Crystal & Symmetry & Method & Volume per atom [Å^3/atom] & measured \\
\hline
Tl$_{24}$CdZn$_{7}$Cl$_{40}$ & I$\bar{4}$m2 & HSEsol & 27.5 & - \\
Ba$_{2}$GeSe$_{4}$ & Pnma & r2SCAN+rVV10 & 30.4 & Ba2GeSe4 (P21/m): volume = 30.72 Å³/atom (diffraction) \\